{"compound": "VPd2Ag", "space_group": "P4/mmm", "method": "optPBE-vdW", "remark": "without LO-TO splitting", "top optical phonon [cm-1]": 258}
{"compound": "PbSe2", "space_group": "Pa-3", "system": "+1.2% biaxial strain in the (111) plane", "method": "LDA", "energy relative to the unstrained cell [meV/atom]": 0.616, "mean in-plane stress, positive in tension [GPa]": 0.283}
{"compound": "Ti-Ta-Ru compound TiTa2Ru", "space_group": "Immm, no. 71", "method": "PET-MAD-S 1.6 (machine-learned potential)", "bulk modulus [GPa]": 187}
{"compound": "manganese iridium cobalt germanide MnIrCoGe", "space_group": "F-43m, no. 216", "system": "under 12 GPa pressure", "method": "WC", "density of states within about 0.2 eV of the Fermi level [states/eV per atom]": 0.263, "mean Fermi velocity [10⁵ m/s]": 5.759, "spin polarisation near the Fermi level [%]": 95.97, "largest spin moment on one atom [μB]": 3.212}
{"compound": "scandium indium fluoride ScInF6", "space_group": "Fm-3m, no. 225", "method": "GW (G₀W₀@HSE06)", "theoretical smallest direct gap [eV]": 10.63}
{"compound": "chalcostibite CuSbS2", "space_group": "Pnma", "method": "PBEsol+D3(BJ)", "remark": "doubtful: it includes the strain energy of another functional's geometry", "energy of formation [eV/atom]": -0.32, "experiment": "formation enthalpy -126.9 kJ/mol (powder, 298 K, EMF with a Cu+ solid electrolyte)"}
{"compound": "caesium iodate (CsIO3)", "space_group": "R3m, no. 160", "method": "LDA", "volume [Å³/atom]": 18.4, "experiment": "volume 20.37 Å³/atom (296 K, diffraction)"}
{"compound": "Zr-Ta-Cu compound Zr2Ta2Cu", "space_group": "I4/mmm, no. 139", "method": "HSE", "theoretical band gap [eV]": 0.00}
{"compound": "strontium bismuth oxide SrBi2O4", "space_group": "C2/m, no. 12", "system": "-1.5% isotropic strain within the (100) plane", "method": "rVV10", "volume [Å³/atom]": 18.1}
{"compound": "strontium metatantalate (SrTa2O6)", "space_group": "P4/mmm, no. 123", "method": "r²SCAN", "lowest optical phonon at the zone centre (negative if imaginary) [cm⁻¹]": 67.84, "mean lattice thermal conductivity at 300 K [W/(m K)]": 8.877, "lattice thermal conductivity across the c axis at 300 K [W/(m K)]": 10.30, "lattice thermal conductivity along the c axis at 300 K [W/(m K)]": 6.027, "mean lattice thermal conductivity at 300 K with a single isotope of each element [W/(m K)]": 8.885}
{"compound": "Y3CoAl3Sn2", "space_group": "P-62m", "method": "MACE-MPA-0 (machine-learned potential)", "shear modulus (Hill average) [GPa]": 48.31, "Young's modulus (Hill average) [GPa]": 120.3, "elastic constant C11 [GPa]": 117.2, "elastic constant C12 [GPa]": 50.44, "elastic constant C13 [GPa]": 54.51, "elastic constant C33 [GPa]": 162.9}
{"compound": "Mg3NiO4", "space_group": "Pm-3m", "system": "-3% uniaxial strain along [110]", "method": "r2SCAN+rVV10", "net moment [μB/atom]": 0.00}
{"compound": "Ca4Bi2O", "space_group": "I4/mmm", "system": "+4.5% shear strain between [100] and [001]", "method": "EV93", "remark": "doubtful", "mean electronic relative permittivity": 11.47, "long-wavelength refractive index (mean over directions)": 3.386}
{"compound": "cesium indium scandium sulfide Cs2InScS4", "space_group": "P-3m1, no. 164", "method": "r2SCAN0", "volume [Å³/atom]": 26.1}
{"compound": "RbCa2Cl5", "space_group": "Immm", "system": "+2.4% shear strain between [010] and [100]", "method": "r²SCAN", "energy relative to the unstrained cell [meV/atom]": 0.391, "shear stress [GPa]": 0.192}
{"compound": "As2 Ga2 In1 P1", "space_group": "I-4m2, no. 119", "method": "GGA-PBEsol", "hole mass (harmonic mean over directions) [m_e]": 0.069, "shear modulus (Hill average) [GPa]": 37.86, "Young's modulus (Hill average) [GPa]": 95.85, "elastic constant C11 [GPa]": 126.0, "elastic constant C12 [GPa]": 26.83}
{"compound": "As2 Ge2 Nb1 Ti1", "space_group": "P4mm, no. 99", "method": "r2SCAN+SOC", "density of states within about 0.4 eV of the Fermi level [states/eV per atom]": 0.286}
{"compound": "germanium disulphide (GeS2)", "space_group": "I-42d, no. 122", "method": "SevenNet-0+D3(BJ) (machine-learned potential)", "remark": "doubtful: it relaxed to a cell whose proportions differ from the given one's by over 8%", "volume [Å³/atom]": 22.3, "experiment": "volume 22.88 Å³/atom (diffraction)"}
{"compound": "Ba1 N2 S2 Sr4", "space_group": "C2/m, no. 12", "method": "PBEsol0", "volume [Å³/atom]": 25.2}
{"compound": "calcium platinum indium nitride Ca2PtInN", "space_group": "P4/mmm, no. 123", "method": "HSE", "energy of formation [eV/atom]": -0.48}
{"compound": "Sc-Ir compound ScIr3", "space_group": "Pm-3m, no. 221", "system": "at the lattice parameters of TiIr3", "method": "r²SCAN", "remark": "without LO-TO splitting", "top optical phonon [cm-1]": 289}
{"compound": "scheelite calcium wolframate", "method": "r²SCAN", "static permittivity": 10.3, "experiment": "static permittivity 10.7 (powder, microwave permittivity measurement)"}
{"compound": "scandium titanium nitride ScTi2N3", "space_group": "Immm, no. 71", "method": "r²SCAN", "electron-phonon coupling constant λ": 0.556, "electrons' mean free path at 300 K [nm]": 4.893}
{"compound": "tellurium (Te)", "space_group": "Pm-3m, no. 221", "system": "under 1.5 GPa pressure", "method": "MS-PBEl", "density of states within about 0.2 eV of the Fermi level [states/eV per atom]": 0.533, "mean Fermi velocity [10⁵ m/s]": 16.41, "Drude plasma energy (mean over directions) [eV]": 11.15, "resistivity times mean free path, ρλ (mean over directions) [10⁻¹⁶ Ω m²]": 6.506}